Simulation summary

RhTe2 (Pa-3) by PBEsol → mean atomic volume 22 Å³ per atom [experimental value: volume 22.27 Å³/atom (diffraction)]
AgLiNbO6Ta (R3, rhombohedral) by SevenNet-l3i5 (machine-learned potential) → mean atomic volume 12 Å³ per atom
Al8As4N2PSb (Fmm2, orthorhombic) by MACE-MPA-0 (machine-learned potential) → mean atomic volume 20 Å³ per atom
ordered PtGe0.5Si0.5 (Pmn21, orthorhombic) by PBEsol → mean atomic volume 15 Å³ per atom
strontium hydride fluoride (SrHF) (F-43m, cubic) by r²SCAN → mean atomic volume 16 Å³ per atom
Cs3O8ScV2 (P-3m1, trigonal) by PBE → mean atomic volume 19 Å³ per atom
ordered CoSi0.75Ge0.25 (R3, rhombohedral) by PBE → mean atomic volume 11 Å³ per atom
InGaSeTe (Pm) by PBE+D3(BJ) → mean atomic volume 29 Å³ per atom
ordered Cd0.25Zn0.75S (Amm2, orthorhombic) by PBEsol → mean atomic volume 22 Å³ per atom
tantalum(V) oxide (Ta2O5) (Pbam, orthorhombic) by r²SCAN → mean atomic volume 17 Å³ per atom [experimental value: Ta2O5 (Pmmm): volume 12.73 Å³/atom (diffraction)]
FeRu (C2/m, monoclinic) by SevenNet-l3i5 (machine-learned potential) → mean atomic volume 12 Å³ per atom
NaSbSeTe (R3m, rhombohedral) by PBEsol → mean atomic volume 28 Å³ per atom